Calculated properties

According to r2SCAN+rVV10, Ba3Mg2Sb4 [C2/m] has a principal EFG component V_zz at the Mg site of 0.50 ×10²¹ V/m², a (V_xx − V_yy)/V_zz at the Mg site of 0.87, a magnitude of the Mg quadrupole coupling constant of 2.41 MHz and a highest-frequency Mg NQR line of 0.653 MHz. According to HSE06, NaTl2RhCl6 [Fm-3m] has a calculated minimum direct band gap of 2.98 eV, a bandgap calculated with spin–orbit coupling (SOC) of 2.88 eV and a calculated min. direct gap (incl. SOC) of 2.91 eV. According to r2SCAN, YbAg2 [I4/mmm] has a theoretical density of 10.1 g/cm3. According to r2SCAN + SOC, TiFe2Pt3 [Pmmm] has a MCA constant of 1.93 MJ/m³, a MAE of 0.52 meV per magnetic atom, an anisotropy field of 5.8 T, a magnetic hardness parameter κ of 1.87, an upper limit of the energy product of 137 kJ/m³ and a total spin magnetisation (μ₀M_spin) of 0.83 T. At the r2SCAN level, ordered Mg0.5Zn0.5Cu2In [P4/mmm] (remark: metallic, and in good metals electrons carry most of the heat) shows a bulk modulus divided by modulus of rigidity of 2.64, a v_l of 4.41 km/s, a transverse sound velocity of 2.21 km/s, an average elastic wave velocity v_m of 2.48 km/s, a Debye temperature T_D of 299 K and a κ_ph,min of 0.81 W/m·K. According to r2SCAN+rVV10, rhombohedral trimethylindium (C3H9In) has an atomic volume of 11 Å3/atom. In experiments on it, the volume is 11.72 Å³/atom (100 K, diffraction). According to r2SCAN shifted to the HSE06 gap, zirconium tetrafluoride [P21/c] has a direct absorption onset at α = 1 μm⁻¹ of 8.13 eV, a calculated onset–gap separation (E_onset − E_gap) of 0.28 eV, a direct absorption onset at α = 10 μm⁻¹ of 8.55 eV, a 589 nm absorption coefficient due to k-conserving transitions of 0.00 per μm and an ideal solar cell efficiency η (thickness L = 0.5 μm, direct absorption) of 0.0 %. At the r2SCAN+rVV10 level, LiBiMgBr6 [P-31c] shows an energy above the hull (EAH) of 24 meV atom⁻¹, a cohesive energy of 2.95 eV/atom, a theoretical density of 4.69 g/cm3 and a heat of formation with spin-orbit effects included of -1.250 eV/atom. According to r2SCAN shifted to the HSE06 gap, K2TlNpO5 [Immm] has a static index of refraction (electronic only) of 1.99, a clamped-ion dielectric permittivity ε(∞) of 3.94, a refractive index at 589 nm of 2.06, an optical birefringence (λ → ∞) of 0.051, a birefringence at 589 nm of 0.068 and a V_d of 17. At the r2SCAN level, Pd2Pt6In [P42/mnm] shows a Fermi-level density of states of 0.98 per eV per atom. According to r2SCAN+rVV10, C12H8P8 [P-1] has a C–H nearest-neighbor distance of 1.08 Å, a C–C nearest-neighbor distance of 1.39 Å, a C–P nearest-neighbor distance of 1.82 Å and a P–P nearest-neighbor distance of 2.22 Å. According to r2SCAN, ZrWCr [Imma] has a K_0 of 157 GPa. According to r2SCAN, Eu7Cl2F12 [P-6] has a bulk modulus divided by modulus of rigidity of 2.29, a v_l of 4.13 km/s, a transverse sound velocity of 2.17 km/s, an average elastic wave velocity v_m of 2.43 km/s, a Debye temperature T_D of 287 K and a κ_ph,min of 0.74 W/m·K. According to r2SCAN, ZrFeSi2 [Cmce] has a Fermi-level density of states of 0.46 per eV per atom. At the r2SCAN level, Ti3Pd2In2 [R-3m] shows a real permittivity ε′ at 633 nm of 2.4 and an imaginary dielectric function ε_2(633 nm) of 21. At the r2SCAN level, Ca6PdAg3 [P21/m] shows a Pd 4d orbital occupancy per atom of 9.7, a palladium 4d band centre (filled states only, Fermi level at zero) of -2.92 eV, an Ag 4d orbital occupancy per atom of 9.9 and a silver 4d band centre (filled states only, Fermi level at zero) of -5.17 eV.